Experiment gives unstrained Ag (Fm-3m) a volume of 17.05 Å³/atom (293 K, diffraction). Within SCC-DFTB (tight binding), Ag (Fm-3m) (-2% uniaxial strain along [110]) is found to have a volume per atom of 19.2 A^3/atom. Experiment gives unstrained La2CuO4 (Cmce) a volume of 13.58 Å³/atom (diffraction). T′-La2CuO4 (biaxial ε_∥ = -2%, (001) plane) was studied in PET-OMAD-S (machine-learned potential), where its volume per atom equals 14.1 A^3/atom. Within TM, LaTiN2 (lanthanum titanium nitride) (P4/mmm, tetragonal) is found to have a volume per atom of 14.4 A^3/atom. Within AM05, Ag3NbSeTe3 (R3m, rhombohedral) is found to have a volume per atom of 26.2 A^3/atom. TaW4Mo intermetallic (Pm, monoclinic) was studied in HSE12s+SOC, where its volume per atom equals 16.0 A^3/atom. Al2B2P3Sb (R3m) was studied in r²SCAN0, where its volume per atom equals 17.5 A^3/atom. Co2CuAl5 (Pm) was studied in MACE-MPA-0 (machine-learned potential), where its volume per atom equals 13.2 A^3/atom. Within HSE06 hybrid DFT, Mg2CdO3 (magnesium cadmium oxide) (P4_2/mmc, tetragonal) is found to have a volume per atom of 16.4 A^3/atom.